C4H12I3O2S2Tl (C2/c): calculated and measured properties

### Volume
| source | value | notes |
|---|---|---|
| r²SCAN+rVV10 | 16.29 Å³/atom | calculated |
| measured | 17.05 Å³/atom | 298 K, diffraction |